DFT results

## diamond-cubic Ge (Fd-3m), Cu on Ge's site, net spin 1 μB at charge 0 and 2 μB at charge -1
r2SCAN results
remark: the spin is unsure; depends on the cell's size; such energies were too low in their lab check
vertical optical emission energy, conduction band to defect, charge 0 before capture: 0.33 eV
E_opt (vertical), electron photoionization to the conduction band from charge -1: 0.35 eV
photon energy of vertical emission on hole capture at charge -1, if radiative: 0.09 eV
vertical optical ionization energy, hole to the valence band, initial charge state 0: 0.12 eV

## orthorhombic NbIrSi (Pnma), r2SCAN-relaxed structure, b < a < c
HSE06 results
average Fermi velocity: 3.99 ×10⁵ m/s

## Ti at the coincidence interface of Ru(0001) with Al-terminated α-Al2O3(0001), Ru replaced by a solute atom 1.0 Å from the interface, coverage one solute per 0.76 nm², 3 and 1 surface cells matched, relative rotation 30°, Al2O3 strained -1.6% and -1.6%
r2SCAN results
remark: not checked against measurements; an idealized interface, with no sites tried inside the Al2O3; the cell's two interfaces act on each other across the thin layer
ΔE_seg (bulk Ru substitutional reference, negative = exothermic segregation): -0.63 eV

## cubic NiSi2 (Fm-3m), off-center Cl on Ni's site
RPBE + defect scattering theory results
remark: not checked against measurements; the real crystal may never be dilute in its defects
residual resistivity per atomic percent in the dilute limit: 33.6 μΩ cm per at.%

## a-Si3N4 with 4.3 NH2/nm² and 4.3 NH/nm², 2,2,6,6-tetramethyl-3,5-heptanedione (enol) adsorbed, 2.33 nm² supercell
transition-state theory on ωB97M-V//r²SCAN+rVV10 results
remark: not checked against measurements; one patch of a glass that a learned potential made; the slab has a lower form
Arrhenius E_des for intact molecular desorption at 250 °C: 0.86 eV
log10 of the rate coefficient for molecular desorption in s⁻¹ at 150 °C: 7.7
log10 of the rate coefficient for molecular desorption in s⁻¹ at 250 °C: 9.7
log10 of the rate coefficient for molecular desorption in s⁻¹ at 350 °C: 11.0
log10 of the rate coefficient for molecular desorption in s⁻¹ at 450 °C: 11.9

## low-cristobalite SiO2(101) (single-silanol coverage: 4.9 nm⁻²), band of the bend of OH bonded to Si (the highest in wavenumber of 3 such; one mode per cell) at the reacting site after the step O-SiH2I* + H2O → O-SiH2(OH)* + HI (earlier: SiH2I2 binds at O-H and loses I as HI), cell area 1.6 nm²
rev-vdW-DF2 results
remark: such values missed their lab check in r2SCAN+rVV10; the product may have lower forms
harmonic wavenumber: 1107 1/cm

## Si0.5Ge0.5(100)-(2×1), with one Cl on each dimer atom, etch step (*Ge)(*GeCl)(*Si)SiCl + HCl(g) → (*Ge)(*Si)SiCl2 + *GeHCl (HCl breaking the Si-Ge dimer bond), 1.22 nm² surface cell
RPBE//r²SCAN+rVV10 results
remark: r2SCAN+rVV10 missed its lab check on barriers; one random arrangement of the alloy
E_a from the adsorbed state: 2.18 eV
TS energy relative to separated reactants: 2.23 eV
E_a,rev: 1.43 eV
largest cumulative energy rise between any state and a later one on the reaction pathway: 2.23 eV

## V_O in a-In-Ga-Zn-O (In:Ga:Zn = 3:1:1), 168-atom cell, configuration 6
HISS + transition-state theory with r²SCAN prefactors results
remark: a learned potential made the glass; not checked against measurements
defect diffusivity at 100 °C in charge state +2, as log10(D in cm²/s): -26.1
defect diffusivity at 200 °C in charge state +2, as log10(D in cm²/s): -20.6
defect diffusivity at 300 °C in charge state +2, as log10(D in cm²/s): -17.0
defect diffusivity at 400 °C in charge state +2, as log10(D in cm²/s): -14.5

## L12 Al3Sc, Mn_Sc center
PBEsol results
remark: not checked against measurements
change in defect formation energy at -1.5% volumetric strain under hydrostatic deformation: -74 meV
change in defect formation energy at +1.5% volumetric strain under hydrostatic deformation: 70 meV
formation energy relative to the unstrained crystal at -2% biaxial strain in the (001) plane: -182 meV
formation energy relative to the unstrained crystal at +2% biaxial strain in the (001) plane: 121 meV
formation energy change ΔE_form (uniaxial stress ∥ [100], -1% strain): -35 meV
formation energy change ΔE_form (uniaxial stress ∥ [100], +1% strain): 27 meV

## cubic RuAl (Pm-3m), V_Al center
PBEsol results
remark: the same calculation in r2SCAN missed its lab check on diffusion in compounds; its lowest form is Ru vacancy plus Ru on Al's site; uses lower magnetic states in which it wasn't relaxed
effective defect formation energy in the stoichiometric compound at 300 °C: 2.56 eV

## polar orthorhombic (Pca21) Hf0.5Zr0.5O2 with Gd on 3.12% of the cation sites and F on 1.56% of the anion sites, stress-free, one quasi-random Zr16Hf15GdO63F cell, uniform polarization reversal with oxygen crossing the cation planes, through Pbcm
r2SCAN results
remark: the same calculation in r2SCAN+rVV10 missed its lab check; real films switch at far lower fields
intrinsic E_c from the steepest slope of the path (forward): 16.0 MV/cm
E_c (intrinsic, max. path slope, backward): 15.9 MV/cm

## a shorted capacitor of polar (Pca21) ZrO2 (001) between Ta(110) electrodes, 8 cation planes thick, bcc Ta strained to fit the film, abrupt single-domain model, polarization counted from cubic fluorite
TASK on r²SCAN+rVV10 geometries results
remark: not checked against measurements
E_z in the film (+z along the out-of-plane polarization): 1.5 MV/cm

## amorphous InGaZnO_x (In/Ga/Zn molar ratio 2/2/1), O atom (of a hydroxyl; neighbours Zn at 2.00 Å (which has 4 O), Ga at 2.01 Å (6 O), In at 2.31 Å (6 O); H at 0.975 Å; 0.98 Å from the defect) at interstitial H (charge -1; as a hydroxyl; nearest metals Ga at 2.4 Å, In at 2.4 Å, Zn at 2.5 Å, Zn at 2.7 Å and In at 3.1 Å)
LAK ΔSCF on r²SCAN geometries results
remark: a learned potential made the glass; metals trap two of the electrons, and in HSE06 such forms are almost never as stable as charge +1; includes a lasting rearrangement of the glass; without the cell's charged background, about 0.2 eV higher per unit of positive charge
ΔE_B(O 1s) with respect to the pristine-film O average: 1.32 eV

## orthorhombic Sr5Ti4O13 (Ccce)
r²SCAN+rVV10 results
remark: this method missed its lab check
theoretical E_g: 2.25 eV
experiment: Sr5Ti4O13 (I4/mmm): band gap = 3.37 eV (film, 48.4 nm, in the basal plane, ellipsometry and reflectivity)

## the bcc W(110) / Mo-terminated A15 Mo3Si(001) junction, listed from the bottom up, matched at 20:6 surface cells, strained by up to 1.7%, each crystal's close-packed rows turned from the last one's by 10°
PBEsol with spin–orbit coupling + Landauer transport results
remark: the same calculation in r2SCAN missed its lab check on sharp joins of pure metals; an idealized interface; may not be converged; a lower structure may exist
resistance-area product: 1.81 fΩ m²
mean electron reflection probability for incidence from the lower W: 57.3 %
⟨R⟩ from the top Mo3Si side: 59.0 %
Landauer conductance divided by cross-sectional area: 0.3218 ×10¹⁵ S/m²

## a-InGaZnO4 at a low density of 4.75 g/cm³, Ga atom (bonded to 4 O; 3.44 Å from the defect) at interstitial H (charge +1; as a hydroxyl; nearest metals Zn at 2.4 Å, Zn at 2.4 Å, Ga at 2.7 Å, In at 2.9 Å and Zn at 3.4 Å)
LAK on r²SCAN geometries results
remark: such values missed their lab check; a learned potential made the glass; the sign means little, as η is near 1
⁷¹Ga C_Q: -10.5 MHz